{"compound": "HfTiN2", "space_group": "P4/mmm", "system": "(110) surface, 6.6 Å film", "method": "DFT-PBE", "D(E) averaged from about 0.2 eV below to about 0.2 eV above EF [states/eV per atom]": 0.404}
{"compound": "MnNiO2", "space_group": "P4/mmm", "system": "(110) surface, 8.7 Å film", "method": "DFT-PBE", "remark": "not the ground state", "⟨dNN⟩ [Å]": 2.096, "distance between the top and bottom atomic planes of the slab [Å]": 6.567, "smallest interatomic separation [Å]": 2.051}
{"compound": "ordered Hf0.5Zr0.5O2", "space_group": "P-4m2", "system": "scandium-on-zirconium substitution, 1 out of 4", "method": "DFT-PBE", "computed maximum bandgap in the neighbourhood of the Fermi energy [eV]": 4.311, "computed ε(lowest unoccupied) − ε(highest occupied) [eV]": 0.000}
{"compound": "WMoSe4", "space_group": "Pmmn", "system": "sheet, 1 layer", "method": "HSEsol", "computed band gap Eg [eV]": 2.1, "observed": "Mo0.5W0.5Se2 (monolayer, P63/mmc): optical gap = 1.63 eV (monolayer, 12 K, photoluminescence)"}
{"compound": "MgCd2Cl6", "space_group": "P-31m", "system": "freestanding sheet, 2-layer", "method": "PBE+D3(BJ)", "electron band mass [m_0]": 0.43}
{"compound": "SrSe", "space_group": "I4/mmm", "system": "+3% biaxial strain in the (001) plane", "method": "DFT-PBEsol", "unit-cell parameter a [Å]": 4.512, "c lattice constant [Å]": 6.156}
{"compound": "alpha-CsCl", "space_group": "Pm-3m", "system": "(110)-oriented surface, 17.2 Å slab", "method": "PBE+D3(BJ)", "remark": "doubtful: it includes the strain energy of another functional's geometry", "surface energy γ [J/m2]": 0.3}
{"compound": "ordered Sn0.5Ge1.5Pb", "space_group": "I-4m2", "system": "neutral lead vacancy, supercell of 30 atoms", "method": "DFT-PBEsol", "mean radial displacement of the defect's first coordination shell (positive outward) [Å]": -0.832, "largest displacement magnitude among host-lattice atoms [Å]": 0.981}